Compound, Symmetry, System, Theory, Calculated energy gap [eV], experimental value
Cu2HgSnS4, I-42m, "+2% uniaxial strain along [110], other dimensions held", vdW-DF, 0.0, "unstrained Cu2HgSnS4 (I-42m): band gap 0.9 eV (powder, diffuse reflectance)"